Computed values

Crystal, Space group, System, Method, Calculated band-gap energy [eV], experiment
Hf4NiPd7Sn4, #215, -, DFT-HSE06, 0.00, -
Na2SiS3, #36, -, DFT-HSE06, 4.24, -
AgAlS2 (silver aluminum sulfide), #115, -, DFT-HSE06, 2.70, "AgAlS2 (I-42d): band gap 3.19 eV (single crystal, 300 K, thermoreflectance)"
hexagonal Ni3In, -, -0.8% strain applied along the [0001] axis, DFT-HSE06, 0.00, "unstrained Ni3In (P63/mmc): band gap 0 eV (a metal, no gap)"